{"formula": "zinc blende GaN", "sg": "F4̄3m", "xc": "GW (G0W0 from PBE)", "computed Eg (direct) [eV]": 2.589, "observed": "band gap 3.3 eV (zincblende, 0 K)"}
{"formula": "rhombohedral GeTe", "case": "+1% biaxial strain in the (0001) plane", "xc": "DFT-PBEsol", "lowest optical-branch frequency at the BZ center (negative for an imaginary mode) [cm^-1]": 58.80}
{"formula": "GaBNP", "sg": "P6̄m2", "xc": "PBE+D3(BJ)", "density [g/cc]": 3.502, "average nearest-neighbor distance [Å]": 1.847, "a-axis length [Å]": 3.199, "average distance from the Ga site to its 3 nearest neighbors [Å]": 1.847}
{"formula": "GdYO₂", "sg": "R3m", "case": "+2% biaxial strain in the (0001) plane", "xc": "DFT-PBE", "remark": "doubtful", "density of states within about 0.2 eV of the Fermi energy [states/eV per atom]": 0.801, "spin polarization P close to the Fermi level [%]": 4.50}
{"formula": "Al₃GaP₂As₂", "sg": "Fmm2", "xc": "DFT-PBE", "computed Eg (direct) [eV]": 1.499}
{"formula": "Hg₂TeS", "sg": "R3̄m", "case": "on the lattice of Pb2TeS", "xc": "revPBE", "remark": "doubtful", "⟨vF⟩ [10⁵ m/s]": 5.057}
{"formula": "L10 MnPt", "xc": "rSCAN", "remark": "doubtful: the run may have ended in a false, metastable or unconverged electronic or spin state", "density of states within about 0.4 eV of the Fermi energy [states/eV per atom]": 0.365, "highest spin magnetic moment among all atomic sites [μ_B]": 3.776, "observed": "ordered moment 4.3 μB (for Mn, atomically ordered)"}
{"formula": "HfZrTi2O8", "sg": "P2", "xc": "DFT-PBE", "heat of formation [eV atom⁻¹]": -3.26}
{"formula": "PbGe₃", "sg": "P6₃mc", "xc": "PET-OMat-S (machine-learned potential)", "B0 [GPa]": 44}
{"formula": "MnP-type PtGe", "sg": "Pnma", "xc": "MACE-MPA-0 (machine-learned potential)", "average volume per atom [Å^3/atom]": 16.8, "observed": "volume 16.14 Å³/atom (diffraction)"}
{"formula": "corundum V₂O₃", "case": "+1.5% biaxial strain in the (0001) plane, other dimensions held", "xc": "SevenNet-0 (machine-learned potential)", "remark": "doubtful: it relaxed to a cell whose proportions differ from the given one's by over 8%", "strain energy Es [meV per atom]": 5.814, "direction-averaged in-plane stress σip (positive for tension) [GPa]": 5.607}
{"formula": "Ca₂AlNbO₆", "sg": "P4/mmm", "xc": "PW91", "remark": "doubtful", "reciprocal of the direction-averaged inverse hole effective mass [m₀]": 1.206}
{"formula": "SnGe₃HfSiN₈", "sg": "Pm", "case": "+0.75% uniaxial strain along [100]", "xc": "DFT-PBE", "electron effective mass [m₀]": 0.27}
{"formula": "Ga2AlSbAs2", "sg": "I-4m2", "xc": "PET-MAD-S 1.6 (machine-learned potential)", "GH [GPa]": 37.46, "aggregate Young's modulus Y (VRH) [GPa]": 93.54, "C11 [GPa]": 118.1, "C12 [GPa]": 23.42, "C13 [GPa]": 44.81, "C33 [GPa]": 95.28}
{"formula": "SnSb2Se2Te2", "sg": "R3m", "xc": "DFT (LDA)", "remark": "doubtful: the gap is so narrow that the bands may be crossed or inverted", "computed Eg (direct) [eV]": 0.225}
{"formula": "α-Sn", "sg": "Fd-3m", "xc": "DFT-PBE", "average volume per atom [Å^3/atom]": 36.8, "observed": "volume 34.19 Å³/atom (diffraction)"}
{"formula": "Fe₂CoNi", "sg": "Pmma", "case": "+3% biaxial strain in the (010) plane", "xc": "DFT-PBEsol", "remark": "doubtful", "density of states within about 0.4 eV of the Fermi energy [states/eV per atom]": 1.098, "spin polarization P close to the Fermi level [%]": -39.00}
{"formula": "3C-SiC", "xc": "Vashishta (force field)", "average volume per atom [Å^3/atom]": 10.3, "observed": "volume 10.35 Å³/atom (diffraction)"}
{"formula": "ZrWZn₆", "sg": "P4/mmm", "xc": "PET-OMat-S (machine-learned potential)", "lowest optical-branch frequency at the BZ center (negative for an imaginary mode) [cm^-1]": 106.4}
{"formula": "rock salt ZrN", "xc": "DFT-PBE", "density of states within about 0.2 eV of the Fermi energy [states/eV per atom]": 0.329, "⟨vF⟩ [10⁵ m/s]": 10.26}
{"formula": "MnFePt₂", "sg": "I4̄m2", "xc": "PET-OMat-S (machine-learned potential)", "remark": "not the ground state", "C44 [GPa]": 150.8, "Poisson's ratio (Voigt–Reuss–Hill average)": 0.342, "isotropic aggregate VP [km s⁻¹]": 5.251, "polycrystalline transverse sound velocity [km s⁻¹]": 2.575, "θD from the mean sound velocity [K]": 365.5}
{"formula": "TaMo", "sg": "Cmmm", "xc": "DFT-PBE", "average volume per atom [Å^3/atom]": 16.9}
{"formula": "Na₃Y₃Se₅S", "sg": "Cm", "xc": "DFT-PBEsol", "average volume per atom [Å^3/atom]": 24.4}
{"formula": "TaVN2", "sg": "P3m1", "case": "-3% biaxial strain in the (0001) plane, other dimensions held", "xc": "DFT (LDA)", "density of states within about 0.2 eV of the Fermi energy [states/eV per atom]": 0.374, "⟨vF⟩ [10⁵ m/s]": 2.555}
{"formula": "FeCoC₂O₆", "sg": "R3̄", "case": "-0.8% biaxial strain in the (0001) plane", "xc": "PBE+U", "magnetization M [Bohr magnetons per atom]": 0.70}
{"formula": "fluorite-type NbH2", "sg": "Fm-3m", "xc": "DFT-PBE", "lowest optical-branch frequency at the BZ center (negative for an imaginary mode) [cm^-1]": 1065}
{"formula": "NbW₂Mo", "sg": "Pm", "case": "+1.5% uniaxial strain along [100]", "xc": "DFT-r2SCAN", "average volume per atom [Å^3/atom]": 16.4}
{"formula": "GaAl₂As₃", "sg": "Imm2", "xc": "r²SCAN+rVV10", "heat of formation [eV atom⁻¹]": -0.55}
{"formula": "L12 TiZn3", "sg": "Pm-3m", "xc": "LAK", "average volume per atom [Å^3/atom]": 15.2, "observed": "volume 15.20 Å³/atom (diffraction)"}
{"formula": "BaCoFeAs2", "sg": "I-4m2", "case": "+1% biaxial strain in the (001) plane", "xc": "DFT-PBEsol", "a-axis length [Å]": 3.903, "c [Å]": 12.56, "density [g/cc]": 6.979, "average nearest-neighbor distance [Å]": 2.517, "minimum first-shell distance around Ba [Å]": 3.355, "longest Ba–X distance (X = first-shell neighbor) [Å]": 3.903}
{"formula": "Mo₂WO₉", "sg": "P3̄m1", "case": "at 5 GPa", "xc": "DFT-HSE06", "computed Eg (direct) [eV]": 1.327}
{"formula": "Ni₄N", "sg": "Pm3̄m", "case": "-1% biaxial strain in the (110) plane", "xc": "DFT-PBE", "density of states within about 0.2 eV of the Fermi energy [states/eV per atom]": 1.567, "spin polarization P close to the Fermi level [%]": -59.72, "highest spin magnetic moment among all atomic sites [μ_B]": 0.704, "strain energy Es [meV per atom]": 1.230, "direction-averaged in-plane stress σip (positive for tension) [GPa]": -2.383}